## Sn₃HfTeS₇ in Pm
r²SCAN+D3(BJ) results
average DOS within approximately ±0.4 eV of the Fermi level: 0.105 states/eV per atom

## Nb₅Ge₃ in I4/mcm, +0.5% biaxial strain in the (100) plane
HSE06 results
average DOS within approximately ±0.4 eV of the Fermi level: 0.349 states/eV per atom
E(ε) − E(0): 1.069 meV/atom
average in-plane stress (σxx + σyy)/2 (tensile > 0): 2.049 GPa

## IrFeYSi₂ in I-4m2
HSE06 results
elastic modulus C33: 284.3 GPa
elastic modulus C44: 106.3 GPa
isotropic Poisson ratio (VRH): 0.230
longitudinal wave velocity of the polycrystalline aggregate: 6.152 km s⁻¹
S-wave velocity of the polycrystalline material: 3.643 km s⁻¹
Debye temperature (elastic): 481.4 K

## ordered Sn₀.₆Ge₀.₁Si₀.₃ in R3m, +3% biaxial strain in the (0001) plane
PBEsol results
remark: doubtful: the k-mesh, or the interpolation on it, may be too coarse
average DOS within approximately ±0.2 eV of the Fermi level: 0.107 states/eV per atom

## Cd2AuZn3 in R-3m, +2% biaxial strain in the (0001) plane
r2SCAN results
unit-cell edge length a: 5.422 angstrom
cell length c: 12.42 angstrom
density ρ: 9.740 g cm⁻³
mean nearest-neighbour distance: 2.739 angstrom
shortest Cd–neighbor distance in the first coordination shell: 3.029 angstrom
maximum first-shell bond length around cadmium: 3.301 angstrom

## C₆H₈Cl₂N₂Ni in P2/c, at 6 GPa
rVV10 results
volume: 9.0 Å^3/atom

## Y₂AsBi in P4/mmm, on the lattice of Y2AsSb
r2SCAN results
average DOS within approximately ±0.2 eV of the Fermi level: 0.084 states/eV per atom

## AlAuAg in Amm2
TM results
average DOS within approximately ±0.4 eV of the Fermi level: 0.247 states/eV per atom

## PtIrGeSi in Pm
PBEsol results
volume: 15.1 Å^3/atom

## Ag₃PS₄ in P-43m
MACE-MPA-0 (machine-learned potential) results
volume: 22.3 Å^3/atom
observed: Ag3PS4 (Pmn21): volume 21.32 Å³/atom (diffraction)

## Fe₅Hf in F-43m, -1% biaxial strain in the (001) plane
WC results
magnetic moment: 1.60 μB per atom

## L12 SnPd₃ in Pm-3m
PBEsol results
B0: 179 GPa

## RhAuO₂ in R-3m
SCAN0 results
calculated Eg: 2.59 eV

## C₂₆H₂₆S₂ in P-1, at 3 GPa
optB88-vdW results
remark: doubtful
hole eff. mass (directional harmonic avg.): 1.288 mₑ

## BiAsO4 in I41/amd
AM05 results
formation energy per atom: -1.24 eV/atom
observed: BiAsO4 (phase not stated): formation enthalpy -795.21 kJ/mol (298.15 K)

## FeNaRb₂Br₆ in Fm-3m, on the lattice of Cs2NaFeBr6
HSE06 results
calculated Eg: 2.18 eV